Ga$_4$AlAsSb$_4$ in Imm2
functional: PET-OMat-S (machine-learned potential)
V/N: 28.8 A^3/atom

C12H14N4O6Hg in P-1
functional: rVV10
electron effective mass m*: 1.74 mₑ

C$_8$H$_{21}$NO$_4$Te in P$\bar{1}$
functional: r²SCAN+D3(BJ)
remark: doubtful
electron effective mass m*: 2.36 mₑ

Sc$_2$TiN$_3$ in P$\bar{3}$m1
functional: PBEsol+DMFT
maximum dynamically screened moment of a d shell in the paramagnetic state: 0.069 μB
largest instantaneous d-shell magnetic moment: 1.371 μB
m*/m$_{band}$: 1.122

Mn$_3$Co$_4$Ni$_5$ in Pmm2
functional: PET-OMat-S (machine-learned potential)
isotropic shear modulus μ (Hill approximation): 79.05 GPa
Hill-averaged Young's modulus: 200.2 GPa
Poisson's ratio from the Hill-averaged bulk and shear moduli: 0.267
longitudinal wave speed c$_L$ in a polycrystal: 5.377 km/s
S-wave velocity of the polycrystalline material: 3.034 km/s
Debye temperature derived from elastic moduli: 449.3 K

lead metaantimonate (PbSb$_2$O$_6$) in P$\bar{3}$1m
functional: MACE-MPA-0 (machine-learned potential)
V/N: 15.3 A^3/atom
lab value: volume 14.54 Å³/atom (diffraction)

1T-hafnium(IV) selenide in P$\bar{3}$m1
functional: optB88-vdW
lowest optical-branch frequency at the BZ center (negative for an imaginary mode): 91.25 cm^-1

Sr5Ag in P4/mmm, -1% biaxial strain in the (100) plane
functional: LDA
density of states within about 0.2 eV of the Fermi energy: 0.755 states/eV per atom
total energy per atom referenced to zero strain: 1.395 meV atom⁻¹
mean in-plane stress σ$_∥$ (positive = tensile): -0.581 GPa